Computed values

r²SCAN+rVV10 run on C₁₄H₁₂N₂O₄ (space group P1̄) finished: atomic volume = 9.0 Å³ per atom; vs measured: volume = 9.71 Å³/atom (173 K, diffraction)
AM05 run on Sc5Sb4Se (space group I4/m) finished: density of states within about 0.2 eV of the Fermi energy = 0.279 states/eV per atom
optB86b-vdW run on Co4Pd3Ni3 (space group P3m1), +2% uniaxial strain along [11-20] finished: magnetization M = 0.98 μB per atom
HSEsol run on Gd2 In1 Ni2 (space group P4/mbm) finished: magnetization M = 2.85 μB per atom
MACE-MPA-0 (machine-learned potential) run on Cu2 In1 U2 (space group P4/mbm) (remark: not the ground state; without LO-TO splitting) finished: maximum zone-center phonon frequency (no LO-TO splitting) = 209 1/cm
GGA-PBEsol run on P1 Se1 U1 (space group P4/nmm) finished: a-axis lattice constant = 3.824 angstrom, unit-cell edge length c = 8.069 angstrom, crystal density = 9.794 g/cm3, mean NN distance = 2.790 angstrom; vs measured: a = 3.951, c = 8.185 Å (ZrSiS type)
GLLB-SC run on N (space group P6₃/mmc), (0001) in-plane biaxial strain of +2%, no out-of-plane cell relaxation (remark: doubtful) finished: orientationally averaged effective hole mass (harmonic average) = 3.196 m_0
MACE-MPA-0 (machine-learned potential) run on Ag2 Co1 Ni2 Rh1 (space group Cm) finished: formation energy per atom = 0.21 eV/atom
PET-MAD-S 1.6 (machine-learned potential) run on Cs2NaBi (space group P63/mmc) finished: lowest ω_opt(Γ) (< 0 if imaginary) = 28.33 1/cm
SevenNet-l3i5 (machine-learned potential) run on CuCo (space group Pmma) finished: atomic volume = 11.5 Å³ per atom
mBEEF run on BiSeI (space group P21/m), +1% biaxial strain in the (100) plane finished: orientationally averaged effective hole mass (harmonic average) = 2.759 m_0
r²SCAN+SOC run on Ba1 Sn2 (space group P6/mmm) (remark: doubtful) finished: average Fermi velocity = 5.433 10⁵ m/s
r²SCAN run on Ag1 S1 Se1 Y1 (space group P2₁), at p = 4 GPa finished: orientationally averaged effective hole mass (harmonic average) = 0.519 m_0
PBEsol+DMFT run on Au3 Mn5 (space group P4/mmm) (remark: not the ground state) finished: long-time d-shell moment in the paramagnet (maximum over sites) = 3.782 Bohr magnetons, instantaneous d-shell moment (maximum over sites) = 3.880 Bohr magnetons
HSE run on Cs2MgSnP2 (space group P-4m2) finished: theoretical energy gap = 0.00 eV
HSE run on C1 Na1 (space group Immm) finished: theoretical smallest direct gap = 4.766 eV